1. hexagonal gallium telluride, Si_Te, 6.25% Si: r²SCAN+rVV10 calculated largest energy gap near the Fermi level 0.612 eV, calculated HOMO-LUMO gap 0.612 eV [expt.: GaTe (P63/mmc): smallest direct gap 1.45 eV (film, optical transmission)]